BeAl2C2 [P-3m1] | PET-OMat-S (machine-learned potential) | formation energy 0.2 eV per atom
V [Im-3m], at 4 GPa | DFT (PBEsol) | lattice constant a 2.940 Å | ρ 6.658 g/cm³ | average nearest-neighbor distance 2.546 Å | minimum first-shell distance around V 2.546 Å | distance from vanadium to the furthest atom in its first coordination sphere 2.546 Å | volumetric change -1.954 % [experimental value: V (Im-3m) at ambient pressure: a = 3.032 Å (polycrystal, from Archimedes density), density 6100 kg/m³ (at STP)]
hcp Y [P63/mmc] | r2SCAN meta-GGA | DOS within ~0.2 eV of EF 1.865 states/eV per atom | Drude ħω_p (rms average over x, y and z) 3.926 eV | ħω_p,ab 3.229 eV | Drude plasma energy ħω_p along the c axis 5.038 eV | direction-averaged ρλ 10.76 10⁻¹⁶ Ω m² | ab-plane ρ × λ 16.37 10⁻¹⁶ Ω m²
rhombohedral Sb [R-3m], +2% biaxial strain in the (0001) plane, other dimensions held | vdW-DF-cx (remark: doubtful: the k-mesh, or the interpolation on it, may be too coarse) | DOS within ~0.2 eV of EF 0.057 states/eV per atom
hexagonal ZnSe, at 1 GPa | DFT (PBEsol) | cell volume per atom 22 Å³/atom [experimental value: ZnSe (P63mc) at ambient pressure: volume 22.39 Å³/atom (diffraction)]
B2NAs [P-4m2], at 9 GPa | PET-OMat-S (machine-learned potential) | cell volume per atom 9 Å³/atom
PtAu [P4/mmm] | r2SCAN meta-GGA | C13 180.6 GPa | C33 240.0 GPa | C44 34.73 GPa | Drude ħω_p (rms average over x, y and z) 7.084 eV | ħω_p,ab 7.348 eV | Drude plasma energy ħω_p along the c axis 6.525 eV
Na4Mg3ZnAs4 [I-42m] | DFT-LDA | CBM effective mass 0.10 m_e
rutile SnO2 [P42/mnm], +2.25% biaxial strain in the (001) plane | GW (G0W0@PBE) | calculated lowest direct bandgap 2.153 eV [experimental value: SnO2 (P42/mnm): band gap 3.6 eV (n-type)]
NaCl-type BaS | MACE-MPA-0+D3(BJ) (machine-learned potential) | shear modulus (VRH average) 26.63 GPa | Hill Young's modulus EH 66.88 GPa | C11 99.49 GPa | C12 18.72 GPa | C44 20.03 GPa | Poisson's ratio (Hill) 0.256
α-MoB2 [P6/mmm], at 16 GPa | DFT (PBEsol) | DOS within ~0.2 eV of EF 0.457 states/eV per atom | average band velocity magnitude at EF 6.923 10⁵ m/s | Drude ħω_p (rms average over x, y and z) 8.730 eV | ħω_p,ab 8.322 eV | Drude plasma energy ħω_p along the c axis 9.495 eV | direction-averaged ρλ 4.960 10⁻¹⁶ Ω m²
K4I3Cl [Pm-3m] | PET-OMAD-S (machine-learned potential) (remark: doubtful: the cell and its end members may not have kept one structure) | alloy formation enthalpy from the Fm-3m parent compounds KCl and KI 30.75 meV atom⁻¹